Simulation summary

RhCu4Al5 (space group C2/m) / r2SCAN+rVV10 / computed Eg: 0.00 eV
C18H18Br2N2O2 (space group P-1, #2), at 1 GPa / HSE06+D3(BJ) / computed Eg: 4.37 eV
CoU2S5 (space group C2/c, #15), +3% biaxial strain in the (001) plane / GGA-PBEsol / computed Eg: 0.00 eV
zinc(II) selenide (ZnSe) (space group R3m, #160) / HSE / computed Eg: 2.46 eV [observed: ZnSe (zincblende, F-43m): band gap 2.67 eV]
ZnAgCaSi2 (space group F222, #22), I-4m2 order / HSE / computed Eg: 0.00 eV
bismuth tetroxide (BiO2) (space group C2/c, #15), -1.5% biaxial strain in the (100) plane / optB88-vdW / computed Eg: 1.40 eV [observed: unstrained BiO2 (C2/c): optical gap 2.0 eV (at an unstated temperature)]
CuNCO (space group P21/m), +1.5% biaxial strain in the (001) plane, other dimensions held / HSE06+D3 / computed Eg: 4.51 eV
NaH (space group Fm-3m) / WC / computed Eg: 3.66 eV
LuZn2SbO6 (space group C2/m, #12) / HSE / computed Eg: 3.54 eV
beta-GaSe (space group P63/mmc), -0.5% uniaxial strain along [0001] / HSE06+D3 / computed Eg: 1.91 eV [observed: unstrained GaSe (P63/mmc): band gap 2.01 eV (295 K, photoluminescence peak)]
PdO2F5 (space group P1, #1), -2.4% uniaxial strain along [001] / rev-vdW-DF2 / computed Eg: 0.00 eV
Ag2HgSiSe4 (space group Pmn21) / GGA-PBEsol / computed Eg: 0.00 eV